DFT-PBEsol run on hexagonal Li2Ba2SbBi in No. 187 finished: electron effective mass = 0.32 m_e
DFT (LDA) run on monoclinic VTa5C6 in No. 12 finished: density of states within about 0.4 eV of the Fermi level = 0.385 states/eV per atom
OFR2 run on trigonal Mo2IrO6 in No. 164, pressure: 2.5 GPa (remark: not the ground state) finished: magnetic moment = 0.43 μB/atom
SOGGA11 run on tetragonal Ca2PdH4 in No. 139 finished: bulk modulus = 41 GPa
HSE12s run on rutile-type palladium(II) fluoride, initial symmetry Pnnm (remark: doubtful: it includes the strain energy of another functional's geometry) finished: energy relative to the rutile structure = 0.99 meV/atom
DFT-PBEsol run on hexagonal Pd2Au3AgIn3 in No. 189, pressure: 5 GPa (remark: doubtful) finished: density of states within about 0.2 eV of the Fermi level = 0.308 states/eV per atom
DFT-r2SCAN run on cubic quadruple perovskite LaMn7O12 finished: magnetic moment = 1.40 μB/atom [experimental value: LaMn7O12 (C2/m): net moment = 0.2 μB/atom (a remanent moment, at a low temperature, by magnetisation measurements, on a polycrystal)]
DFT-r2SCAN run on cubic UGe3 in No. 221 finished: density of states within about 0.2 eV of the Fermi level = 0.825 states/eV per atom, mean Fermi velocity = 3.671 10⁵ m/s, shear modulus (Hill average) = 58.83 GPa, Young's modulus (Hill average) = 151.2 GPa, elastic constant C11 = 173.9 GPa, elastic constant C12 = 89.06 GPa
DFT-HSE06 run on tetragonal Co2Ag3Al3 in No. 123, pressure: 5 GPa finished: density of states within about 0.2 eV of the Fermi level = 0.237 states/eV per atom, spin polarisation near the Fermi level = -9.63 %, largest spin moment on one atom = 1.538 μB
DFT-PBEsol run on trigonal Ni3In2 in No. 164 finished: formation energy = -0.04 eV/atom
DFT-PBEsol run on Al5CuSe6S2 in R3m finished: formation energy = -0.84 eV/atom
Stillinger-Weber (force field) run on rhombohedral CdHg3S2Te2 in No. 160 finished: elastic constant C44 = 17.66 GPa, Poisson's ratio (Hill average) = 0.341, longitudinal speed of sound in a polycrystal = 3.204 km/s, transverse speed of sound in a polycrystal = 1.574 km/s, elastic Debye temperature = 171.1 K
PBEsol+DMFT run on orthorhombic nickel monophosphide in No. 63 finished: largest lasting moment of a d shell in the paramagnet = 0.031 μB, largest instantaneous moment of a d shell = 1.015 μB, mass enhancement of the quasiparticles = 1.137
TPSS run on tetragonal HfZr3O8 in No. 121, under biaxial strain of +1.5% in the (100) plane finished: calculated band gap = 4.20 eV
DFT (LDA) run on Zr3MoCo2Cu2 in P4mm, on the lattice of Ti3MoCo2Cu2 finished: density of states within about 0.2 eV of the Fermi level = 0.606 states/eV per atom
DFT-r2SCAN run on orthorhombic CdHgSSe in No. 46, under biaxial strain of +3% in the (001) plane finished: energy relative to the unstrained cell = 5.757 meV/atom, mean in-plane stress, positive in tension = 1.129 GPa
rSCAN run on tetragonal Ca2Ag5Al2 in No. 123 finished: calculated band gap = 0.00 eV
DFT-r2SCAN run on Sc6TeO12 in R-3, at 4 GPa finished: calculated smallest direct gap = 4.381 eV
DFT-HSE06 run on Mg6S5Se in C2/m finished: volume = 17.9 Å³/atom
SCAN run on PbMgS2 in I-42d finished: calculated smallest direct gap = 2.032 eV
DFT (LDA) run on trigonal Cd3Mg3S2Te4 in No. 156 finished: volume = 29.0 Å³/atom
evGW0@r2SCAN run on cubic helium in No. 229 finished: calculated smallest direct gap = 28.93 eV
revTPSS run on monoclinic Sn6S5 in No. 12, +1.6% [001] uniaxial strain finished: volume = 23.9 Å³/atom
GW (G0W0@PBEsol) run on tetragonal barium titanate finished: calculated smallest direct gap = 3.809 eV [experimental value: smallest direct gap = 3.05 eV (tetragonal, single crystal, 298 K, from k^2 extrapolation, optical absorption edge)]